DFT results

When Be9Mg2Ga in P-62m, hexagonal is calculated with PET-OMAD-S (machine-learned potential), the bulk modulus B is 88 GPa.
We ran DFT-PBEsol on the neutral point defect Te_S (site 2 of 6) in HgZn7S6Te2 in P3m1, trigonal (48-atom simulation cell) and found that its average outward breathing displacement of the defect's nearest neighbours is 0.213 angstrom and its largest atomic shift in the host crystal is 0.216 angstrom.
We ran DFT-PBE on the (10-10) surface of wurtzite HgS in P63mc (7.4 Å film) and found that its VBM depth below vacuum is 5.58 eV. Experiment gives HgS (phase not stated) an ionisation energy of 5.9 eV (photoelectric threshold).
When a two-dimensional crystal of ordered GaTe0.5Se0.5 in P-3m1, trigonal (number of layers: 3) is calculated with PBE0@PBE, the theoretical band gap is 2.02 eV. As measured, GaTe0.5Se0.5 (alloy, monoclinic, C2/m) has a band gap of 1.8 eV (nanostructure, photoluminescence).